Simulation summary

intermetallic LiPd7 (Fm-3m) / PET-OMAD-S (machine-learned potential) / longitudinal sound velocity vl (polycrystalline) 4.673 km s⁻¹ / aggregate shear-wave velocity VS 2.159 km s⁻¹ / Debye temperature derived from elastic moduli 298.8 K
In3P2As (P-3m1) / DFT-r2SCAN / average DOS within approximately ±0.2 eV of the Fermi level 0.449 states/eV per atom
ZrGeO4 (zirconium orthogermanate) (P4/nbm) / SevenNet-0 (machine-learned potential) / modulus of rigidity (Hill average) 70.33 GPa / Hill-averaged Young's modulus 191.0 GPa / Poisson's ratio from the Hill-averaged bulk and shear moduli 0.357 / longitudinal sound velocity vl (polycrystalline) 7.348 km s⁻¹ / aggregate shear-wave velocity VS 3.460 km s⁻¹ / Debye temperature derived from elastic moduli 525.6 K
InSbTe3, two-dimensional structure, uniaxial ε = +2% along the shortest lattice translation / DFT-PBE / average nearest-neighbor distance 2.927 Å / out-of-plane distance between the outermost atoms 7.133 Å / min. In–1NN distance 2.886 Å / longest In bond length in the first coordination shell 3.365 Å / in-plane transverse strain -0.698 %
intermetallic CoCuInAl (P4mm) / DFT-r2SCAN / net magnetization 0.18 μB per atom
MgO (P42/mnm) / DFT-PBEsol / average volume per atom 12.4 A^3/atom [expt.: MgO (Fm-3m): volume = 9.34 Å³/atom (296 K, diffraction)]
NiHfO3 (nickel hafnium oxide) (R-3), magnetic ordering: ferromagnetic / DFT-PBE / net magnetization 0.40 μB per atom
K2AgCoF6 (potassium silver cobalt fluoride) (Fm-3m) / DFT (LDA) / average DOS within approximately ±0.2 eV of the Fermi level 0.988 states/eV per atom / spin polarization near the Fermi level -69.68 % / maximum atom-resolved spin moment 2.651 Bohr magnetons
VWN2 (P-3m1) / MACE-MPA-0 (machine-learned potential) / average volume per atom 9.5 A^3/atom
ordered Ge0.5Sn0.5O2 (P21/c), under biaxial strain of +0.8% in the (001) plane / PET-MAD-S 1.6 (machine-learned potential) / average volume per atom 10.7 A^3/atom
AuAlO2 (gold aluminum oxide) (R3m), under an applied pressure of 4.5 GPa / SCAN / calculated E_gap 0.00 eV
HfKAsCl2 (P-6m2) / PET-OMat-S (machine-learned potential) / average volume per atom 30.6 A^3/atom
intermetallic IrAgCd4Al2 (R3m) / DFT-PBE / average volume per atom 20.5 A^3/atom
intermetallic MgCu2 (I4/mmm), -1.5% [100] uniaxial strain / r²SCAN+rVV10 / average DOS within approximately ±0.2 eV of the Fermi level 0.302 states/eV per atom / mean carrier speed at the Fermi energy 10.97 10⁵ m/s
Au4BN2Cl (P4/mmm), fixed Ag4BN2Cl cell / DFT-PBEsol / average nearest-neighbor distance 2.001 Å / average of the 2 shortest interatomic distances from the Au site 2.247 Å
CaNiAl9 (P63/mmc) / DFT-PBE / ΔHf -0.24 eV/atom
In2SeS (R3m), +1.5% biaxial strain in the (0001) plane / optB88-vdW / minimum optical phonon frequency ω_min at the Γ point (imaginary modes negative) 40.74 cm^-1
ordered CsPbBr1.5Cl1.5 (R-3m), under biaxial strain of +1% in the (0001) plane / rev-vdW-DF2 / calculated E_gap 1.84 eV [expt.: unstrained CsPbBr1.5Cl1.5 (alloy, Pnma): band gap = 2.6 eV (diffuse reflectance)]
VSnSSe3, sheet / DFT-PBE / unit cell dimension a 3.545 Å / b 6.612 Å / average nearest-neighbor distance 2.481 Å / out-of-plane distance between the outermost atoms 3.091 Å
intermetallic CaCdPb (P-62m) / DFT-r2SCAN (remark: doubtful: it includes the strain energy of another functional's geometry) / ΔHf -0.46 eV/atom
ordered PbZr0.5Ti0.5O3 (P4mm), -3% [110] uniaxial strain / DFT-HSE06 / calculated E_gap 3.08 eV
CsLi2FeO3 (cesium lithium iron oxide) (Pmmn) / DFT-r2SCAN / net magnetization 0.00 μB per atom
CuAlTe2 (P3m1), -2% biaxial strain in the (0001) plane / DFT-PBEsol (remark: without LO-TO splitting) / top zone-centre optical mode 351 cm^-1
SrMnO3 (strontium manganese trioxide) (P63/mmc), collinear AFM, moments changing sign from one (0001) plane to the next / RPBE (remark: doubtful: it includes the strain energy of another functional's geometry) / energy difference ΔE with respect to the ferromagnetically initialised state -199.3 meV per Mn atom
ordered Sn0.5Si0.5S0.5Se1.5, two-dimensional structure, fixed SnGeSSe3 cell / DFT-r2SCAN (remark: without LO-TO splitting) / top zone-centre optical mode 410 cm^-1
alpha-V2O5 (Pmmn) / PET-OMat-S+D3(BJ) (machine-learned potential) / average volume per atom 13.0 A^3/atom [expt.: volume = 12.91 Å³/atom (diffraction)]
NbSi5C6 (P3m1), fixed GeSi5C6 cell / DFT-PBEsol / average DOS within approximately ±0.4 eV of the Fermi level 0.194 states/eV per atom
TaNb2N3 (tantalum niobium nitride) (Pmn21), under biaxial strain of +1.6% in the (001) plane / DFT-PBEsol / average DOS within approximately ±0.4 eV of the Fermi level 0.101 states/eV per atom
PtHfSSe3, two-dimensional structure, in-plane εxx = εyy = +2% / DFT-PBEsol (remark: doubtful) / VBM depth below vacuum 5.57 eV
Ir6TiSi2 (iridium titanium silicide) (P-6), under an applied pressure of 9 GPa / DFT-r2SCAN / average DOS within approximately ±0.2 eV of the Fermi level 0.787 states/eV per atom
Sb2S3 (diantimony trisulfide) (C2/m), -3% [100] uniaxial strain / PBE+D3(BJ) / elastic strain energy 2.308 meV atom⁻¹ / uniaxial stress (tension positive) -1.068 GPa
ordered CuIn0.5Ga0.5O2 (P-3m1) / DFT-PBEsol / incompressibility 146 GPa